[HSE06+BSE] CsBrF2 (space group Pnnm, #58), pressure: 8 GPa: binding energy of the lowest direct exciton = 2.733 eV, energy of the lowest bright exciton = 3.910 eV
[GGA-PBEsol] SrH2CaO2BrCl (space group Cm, #8): bulk modulus = 31 GPa
[vdW-DF3-opt1] Ag2TiCl6 (space group R-3, #148): volume = 22 Å³ per atom
[PET-OMat-S (machine-learned potential)] Co4Ni (space group Immm), +1.2% biaxial strain in the (100) plane: lowest optical phonon at the zone centre (negative if imaginary) = 111.0 cm⁻¹
[rVV10] orthorhombic CuGeO3 (space group Pmma, #51) (remark: not the ground state; without LO-TO splitting): top optical phonon = 783 cm⁻¹ [measured: highest zone-centre phonon = 879 cm⁻¹ (Raman scattering)]
[r²SCAN] HfPd (space group P2_1/m, #11): lattice constant a = 3.298 Å, lattice constant b = 4.352 Å, lattice constant c = 5.421 Å, density = 12.80 g/cm³, mean distance to the nearest neighbour = 2.768 Å, mean distance from Hf to its 7 nearest neighbours = 2.814 Å
[rev-vdW-DF2] fluorite-type PtSn2: lowest optical phonon at the zone centre (negative if imaginary) = 119.7 cm⁻¹
[MACE-MPA-0 (machine-learned potential)] SiTe2 (space group Fd-3m): lowest optical phonon at the zone centre (negative if imaginary) = 47.39 cm⁻¹
[PET-OMat-S (machine-learned potential)] Zr2CuHg (space group P4/mmm, #123) (remark: without LO-TO splitting): top optical phonon = 154 cm⁻¹
[MACE-MPA-0 (machine-learned potential)] Sc3Hf2AlRh6 (space group Immm, #71), -2.4% biaxial strain parallel to (010) (remark: without LO-TO splitting): top optical phonon = 282 cm⁻¹
[HISS] ordered GaP0.6Sb0.4 (space group R3m, #160), +1% biaxial strain parallel to (11-20): theoretical smallest direct gap = 0.504 eV, energy relative to the unstrained cell = 2.658 meV/atom, mean in-plane stress, positive in tension = 1.788 GPa
[SG4] Hg7S2Se2Te3 (space group R3m, #160): theoretical band gap = 0.0 eV
[HSE] Ga5As4Sb (space group R3m): energy of formation = -0.4 eV per atom
[MACE-MPA-0 (machine-learned potential)] VW3 (space group P4/mmm, #123): elastic Debye temperature = 367.1 K
[r²SCAN] LiAg2Ga3O6 (space group C2/m, #12): lattice constant a = 5.169 Å, lattice constant b = 8.953 Å, lattice constant c = 6.276 Å, density = 6.279 g/cm³, mean distance to the nearest neighbour = 1.984 Å, β of the conventional cell = 106.0 °
[r²SCAN] ordered Cd0.2Hg0.4Zn0.4Se (space group Imm2, #44): mean electron mass = 0.05 electron masses
[GGA-PBEsol] VP (space group P-6m2, #187): volume = 13 Å³ per atom [measured: VP (P63/mmc): volume = 13.62 Å³/atom (diffraction)]
[GGA-PBEsol] BaNi2Sn2O7 (space group I4/mmm, #139) (remark: not the ground state; without LO-TO splitting): top optical phonon = 709 cm⁻¹
[RPA@r2SCAN] TaCo2Ru (space group P4/mmm, #123): energy of mixing from TaCo3 and TaRu3 in the Pm-3m structure = -9.683 meV/atom
[GFN1-xTB (tight binding)] Cu2ZnI4 (space group I-42m, #121): volume = 33 Å³ per atom
[HSE] MgMnNi4Au2N2 (space group I4/mmm, #139) (remark: not the ground state; doubtful): volume = 12 Å³ per atom
[PET-OMAD-S (machine-learned potential)] ordered Ta0.5Nb0.5N (space group Cmc2_1, #36): shear modulus (Hill average) = 195.5 GPa, Young's modulus (Hill average) = 483.6 GPa, Poisson's ratio (Hill average) = 0.237, longitudinal speed of sound in a polycrystal = 6.942 km/s, transverse speed of sound in a polycrystal = 4.076 km/s, elastic Debye temperature = 611.5 K
[PET-OMat-S (machine-learned potential)] SrCdC2N4 (space group R-3m), 2 + 2 superlattice: volume = 16 Å³ per atom
[HSE] Cu3Al5 (space group Fmm2, #42) (remark: doubtful: it includes the strain energy of another functional's geometry): energy of formation = -0.1 eV per atom
[r2SCAN+D3(BJ)-ATM] Ca3CdO4 (space group Pmmm, #47): lowest optical phonon at the zone centre (negative if imaginary) = 112.8 cm⁻¹, mean electronic relative permittivity = 3.925, long-wavelength refractive index (mean over directions) = 1.981
[GGA-PBEsol] AlPSSe3 (space group P1, #1): static permittivity = 9
[r²SCAN] Rb2HfCl2I4 (space group C2/m, #12), +1% axial strain in the [100] direction (remark: without LO-TO splitting): top optical phonon = 291 cm⁻¹
[GGA-PBEsol] Pb4ZnS3Se2 (space group I4mm, #107) (remark: doubtful: the gap is so narrow that the bands may be inverted): mean electron mass = 0.22 electron masses
[LDA] LaTiBiO6 (space group P312, #149), cell parameters taken from LaZrBiO6: theoretical band gap = 1.5 eV
[DD-r2SCANH] AlN (space group F-43m, #216), pressure: 3 GPa: theoretical smallest direct gap = 6.620 eV [measured: AlN (F-43m): smallest direct gap = 5.93 eV (film, spectroscopic ellipsometry)]
[GGA-PBEsol] Rb2MoI4Br2 (space group I4/mmm): density of states within about 0.2 eV of the Fermi level = 0.548 states/eV per atom, spin polarisation near the Fermi level = 99.87 %, largest spin moment on one atom = 1.524 μB
[r2SCAN+D3(BJ)] ordered Mo0.5W0.5Se1.75S0.25 (space group Cm, #8), -1.5% axial strain in the [001] direction: volume = 20 Å³ per atom